| Compound | Space group | System | Method | Remark | Volume [Å³ per atom] | experiment |
|---|---|---|---|---|---|---|
| copper bismuth sulfide (CuBiS2) | P3m1 | - | rev-vdW-DF2 | - | 23.3 | CuBiS2 (Pnma): volume = 21.85 Å³/atom (diffraction) |
| intermetallic ZrNb3 | Cmmm | (001) biaxial strain, ε = -1.2% | ADP (force field) | doubtful: it relaxed to a cell whose proportions differ from the given one's by over 8% | 18.7 | - |
| tetragonal lead titanium oxide | - | [100] axis strained uniaxially by +1.2% | PET-OMat-S (machine-learned potential) | - | 14.0 | unstrained PbTiO3 (P4mm): volume = 12.67 Å³/atom (158 K, diffraction) |
| BaSnO2S | P4/mmm | at 5 GPa | PET-MAD-S 1.6 (machine-learned potential) | - | 17.1 | - |
| yttrium aluminum nitride (YAlN2) | P3m1 | - | SevenNet-l3i5+D3(BJ) (machine-learned potential) | - | 14.2 | - |
| intermetallic Sn4CuAu3 | P-3m1 | (0001) biaxial strain, ε = +1% | PET-OMat-S (machine-learned potential) | - | 23.0 | - |
| corundum-type chromic oxide | - | - | DFT (PBEsol) | - | 9.3 | volume = 9.64 Å³/atom (diffraction) |
| LiZnAuSn | F-43m | at 1.5 GPa | DFT (r2SCAN) | - | 17.1 | - |
| zinc metasilicate | R32 | [0001] axis strained uniaxially by -3% | rigid-ion Morse (force field) | - | 8.8 | unstrained ZnSiO3 (C2/c): volume = 11.05 Å³/atom (diffraction) |
| tantalum monophosphide | I41md | - | DFT (PBE) | - | 15.9 | - |
| intermetallic MnFe2 | P-3m1 | - | MEAM (force field) | - | 12.0 | - |
| intermetallic NbNiCuAl | P4mm | - | DFT (PBE) | - | 13.7 | - |
| AuAg2Ga2 | Aea2 | - | DFT (PBEsol) | - | 17.7 | - |
| zirconium titanium niobium nitride (ZrTi3NbN5) | I4mm | - | DFT (PBEsol) | - | 10.1 | - |
| ordered Sn0.75Ge0.25O | P21 | (010) biaxial strain, ε = -1% | rev-vdW-DF2 | - | 17.9 | - |
| tetragonal pentamolybdenum trisilicide | I4/mcm | (001) biaxial strain, ε = +1% | MACE-MPA-0 (machine-learned potential) | - | 14.4 | unstrained Mo5Si3 (I4/mcm): volume = 14.17 Å³/atom (diffraction) |
| zeta-Fe2N-type tungsten hemicarbide | - | [001] axis strained uniaxially by +2.4% | DFT (PBEsol) | - | 12.4 | - |
| AuInSe2 | P3m1 | - | MACE-MPA-0 (machine-learned potential) | - | 30.0 | - |
| hafnium titanium vanadium nitride (Hf2Ti2VN5) | I4/mmm | (001) biaxial strain, ε = +2% | DFT (PBE) | - | 10.7 | - |
| intermetallic PtFe | C2/m | - | EAM (force field) | - | 12.7 | PtFe (P4/mmm): volume = 13.80 Å³/atom (diffraction) |
| hafnium zirconium titanium nitride (Hf2Zr3Ti3N8) | P2/m | (001) biaxial strain, ε = -3% | vdW-DF-cx | - | 10.4 | - |
| V3Co20B6 | Fm-3m | - | DFT (PBE) | - | 9.7 | - |
| intermetallic MnFeCoNi | Pmm2 | [100] axis strained uniaxially by +0.8% | MACE-MPA-0 (machine-learned potential) | - | 11.5 | - |
| RbSn2P3O12 | R-3 | - | DFT (PBEsol) | - | 13.5 | volume = 13.39 Å³/atom (293 K, diffraction) |